Within PBE0@PBE, a (100)-oriented surface of InI (indium(I) iodide) (space group Cmcm, No. 63) (7.1 Å thick layer) is found to have a calculated minimum direct energy gap of 3.100 eV.
Within DFT (PBE), a (001)-oriented surface of clausthalite (lead selenide) (12.2 Å thick layer) is found to have a calculated minimum direct energy gap of 1.055 eV. As measured, bulk PbSe (rocksalt, Fm-3m) has a smallest direct gap of 0.29 eV (300 K).
Within HSE06@PBE, a (101)-oriented surface of tetragonal thallium indium diselenide (space group I4/mcm, No. 140) (5.2 Å thick layer) is found to have a calculated minimum direct energy gap of 2.239 eV. As measured, TlInSe2 (TlSe type, I4/mcm) has a smallest direct gap of 1.36 eV (single crystal, forbidden direct transition, extrapolated to zero pressure, optical absorption).
Within WC, a (11-20) film of CdMgS$_2$ (thickness ≈ 8 Å, indexed as {110} in the underlying cubic cell) is found to have a calculated minimum direct energy gap of 2.363 eV.
Within hybrid DFT (HSE06), MgO$_2$Zn (space group P4/mmm, No. 123) is found to have a calculated minimum direct energy gap of 4.312 eV. Experiment gives MgO2Zn (alloy, P63mc) a band gap of 4.5 eV (film).
Within RPBE, YTaO$_4$ (yttrium tantalate) (space group P2$_1$/c, No. 14) is found to have a calculated minimum direct energy gap of 2.873 eV. Experimentally, YTaO4 (C2/c) has a band gap of 5.0 eV (transmittance).
A sheet of bulk Janus 3R-MoSSe (2L) was studied in hybrid DFT (HSE06), where its calculated minimum direct energy gap equals 1.527 eV.
A (010)-oriented surface of As$_6$Ga$_5$In (space group Cm, No. 8) (18.2 Å thick layer) was studied in PBE0@PBE, where its calculated minimum direct energy gap equals 1.966 eV.